Simulation summary

Task: estimate the HSE06 hybrid DFT result for a sheet of PbSnO2 (Pmm2, no. 25) (2 layers) (remark: doubtful).
Answer: ionization potential (IP) 4.83 eV

Task: estimate the DFT (PBE) result for the Al2GaAs3(010) surface (Imm2, no. 44) (18.3 Å film).
Answer: ionization potential (IP) 5.15 eV

Q: What does DFT (PBE) give for the (001) surface of karrooite (magnesium dititanate) (10.1 Å film)?
A: The ionization potential (IP) is 6.11 eV.

Q: What does DFT-LDA give for the rock salt calcium telluride(110) surface (4.5 Å film)?
A: The ionization potential (IP) is 4.94 eV.

Task: estimate the DFT (PBEsol) result for the MgZn3O4(11-20) surface (P3m1, no. 156) (8.1 Å film).
Answer: ionization potential (IP) 5.87 eV

Q: What does r2SCAN meta-GGA give for a sheet of Ga6TeS2Se3 (remark: doubtful)?
A: The ionization potential (IP) is 6.02 eV.

Q: What does PBE0@PBE give for the (110) surface of zinc-blende SiGe (F-43m) (11.9 Å film, hydrogen-capped)?
A: The ionization potential (IP) is 5.22 eV.

Task: estimate the DFT (PBEsol) result for the Ga3AsSb2(100) surface (I-4m2, no. 119) (8.5 Å film).
Answer: ionization potential (IP) 4.57 eV

Q: What does HSE06 hybrid DFT give for a (110) film of mercury selenide (about 9 Å thick, with S for the outermost Se)?
A: The ionization potential (IP) is 6.00 eV.

Q: What does r2SCAN meta-GGA give for the (11-20) surface of HfSiC2 (R3m) (5.0 Å film)?
A: The ionization potential (IP) is 3.77 eV.

Task: estimate the DFT (PBEsol) result for the tetragonal silver indium sulfide(110) surface (8.2 Å film).
Answer: ionization potential (IP) 5.84 eV

Task: estimate the DFT (PBEsol) result for the (110) surface of titanium dioxide(B) (10.7 Å film).
Answer: ionization potential (IP) 7.34 eV
As measured, TiO2 (P42/mnm) has an ionisation energy of 7.67 eV (single crystal, (110) face, UPS work function plus XPS valence-band edge).